At the PBEsol level, MgVAsO6 [Cm] (+1.5% uniaxial strain along [001], other dimensions held) shows a theoretical band-gap energy of 2.18 eV.
According to PW91, K2NiF6 [Fm-3m] has a theoretical band-gap energy of 1.57 eV.
According to PBE+D3(BJ), K2AgGaF6 [Fm-3m] (constrained to the K2AgInF6 lattice) has a theoretical band-gap energy of 2.34 eV.
At the r²SCAN0 level, Ge7Si [P3m1] (ε_[11-20] = -2.25%, uniaxial) shows a theoretical band-gap energy of 1.40 eV.
According to r²SCAN+SOC, Ga4Sn3Pb [I-42m] has a theoretical band-gap energy of 0.00 eV.
According to GLLB-SC, Na4SnO3 [Cc] (-1.6% biaxial strain in the (100) plane) has a theoretical band-gap energy of 3.98 eV.
According to HSE06@PBE, PbSnO3 [R32] has a theoretical band-gap energy of 2.56 eV. When PbSnO3 (Fd-3m) is measured, the band gap is 2.8 eV (powder, UV-vis diffuse reflectance).
At the LDA level, Mo2TeS3 [Cm] (+3% strain along the [001] axis, no transverse cell relaxation) shows a theoretical band-gap energy of 0.50 eV.
At the HSE06 level, GdVO4 [I41/amd] (+2% biaxial strain in the (110) plane) shows a theoretical band-gap energy of 4.23 eV.
According to r²SCAN+rVV10, PdNiGe2 [P21/m] has a theoretical band-gap energy of 0.00 eV.
According to HSEsol, MgZnO2 [R3m] has a theoretical band-gap energy of 3.28 eV. As measured, Mg0.5Zn0.5O (alloy) has a band gap of 4.5 eV (film).
At the LAK level, As4AlGaN3P3 [P3m1] shows a theoretical band-gap energy of 0.00 eV.